double perovskite NdO₆Sr₂Ta | HSE06 (remark: 4f levels left out) | theoretical bandgap energy: 5.29 eV
tetragonal GaIr₂LaSi (I4mm) | HSE06 | theoretical bandgap energy: 0.00 eV
tetragonal AsPPd₂Sr (I4mm) | HSE06 | theoretical bandgap energy: 0.00 eV
hexagonal C₂SSc₄Se (P-6m2) | HSE06 | theoretical bandgap energy: 0.13 eV
Na3Er3TeS8 (R-3m) | r2SCAN (remark: 4f levels left out) | theoretical bandgap energy: 2.07 eV
orthorhombic F₆Na₂RbTi (Pnnm) | HSE06 | theoretical bandgap energy: 3.24 eV
BaCa4Cu2N4 (P4/ncc) | HSE06 | theoretical bandgap energy: 1.16 eV
monoclinic Ac₂CeNa₃Se₆ (C2/m) | HSE06 | theoretical bandgap energy: 3.01 eV
sapphire (Al₂O₃) | HSE06 | theoretical bandgap energy: 8.10 eV [experimental value: band gap 9.0 eV]
monoclinic HfNa₂Se₆Y₂ (C2/m) | HSE06 | theoretical bandgap energy: 2.27 eV
monoclinic Cl₉K₃Mg₂Pu (C2/m) | HSE06 | theoretical bandgap energy: 1.24 eV
C26H20CoN10S2 (C2/m) | HSE06 | theoretical bandgap energy: 3.62 eV
monoclinic Co₂Te₅ (C2/c) | HSE06 | theoretical bandgap energy: 0.00 eV
orthorhombic Co₂FeO₄ (Imma) | HSE06 | theoretical bandgap energy: 2.29 eV
rhombohedral Cl₆K₂ScTl (R3) | HSE06 | theoretical bandgap energy: 4.64 eV
TbHoO2(OH)2 (Pm) | HSE06 (remark: 4f levels left out) | theoretical bandgap energy: 5.64 eV
monoclinic BiNO₆Se (C2/c) | HSE06 | theoretical bandgap energy: 4.46 eV
rhombohedral ClLiSeSr (R-3m) | HSE06 | theoretical bandgap energy: 4.41 eV
rhombohedral CdK₄P₂ (R-3m) | GW (G0W0 from r2SCAN) | theoretical bandgap energy: 1.96 eV
monoclinic PtS₃Se₂Y₆ (C2/m) | HSE06 | theoretical bandgap energy: 0.00 eV
monoclinic O₄SiSm₂Te | HSE06 (remark: 4f levels left out) | theoretical bandgap energy: 2.51 eV
monoclinic Ac₂PmS₆Tl₃ (C2/m) | HSE06 (remark: 4f levels left out) | theoretical bandgap energy: 2.63 eV
tetragonal AgAs₄Cu₃Sr₂ (P-4m2) | r2SCAN | theoretical bandgap energy: 0.00 eV
monoclinic Mg₂ScSe₃ (C2/m) | r2SCAN | theoretical bandgap energy: 0.00 eV
tetragonal As₂CsMg₄Sb (P4/mmm) | HSE06 | theoretical bandgap energy: 1.53 eV
cubic Ba₆Bi₂FN (Fm-3m) | HSE06 | theoretical bandgap energy: 0.00 eV
trigonal Ba₃O₉Ru₂Zn (P-3m1) | HSE06 | theoretical bandgap energy: 2.55 eV
monoclinic NpPuSe₄Tl₂ (P2/m) | HSE06 | theoretical bandgap energy: 1.80 eV
cubic Co₉S₈ (Fm-3m) | HSE06 | theoretical bandgap energy: 0.00 eV [experimental value: band gap 0 eV (metallic, no gap)]
Sr3Ge2P4 (P21/c) | HSE06 | theoretical bandgap energy: 1.50 eV
Fr2AmO2F4 (C2/m) | HSE06 | theoretical bandgap energy: 3.72 eV
triclinic C₁₇H₁₄CuN₃S (P-1) | r2SCAN+rVV10 | theoretical bandgap energy: 1.18 eV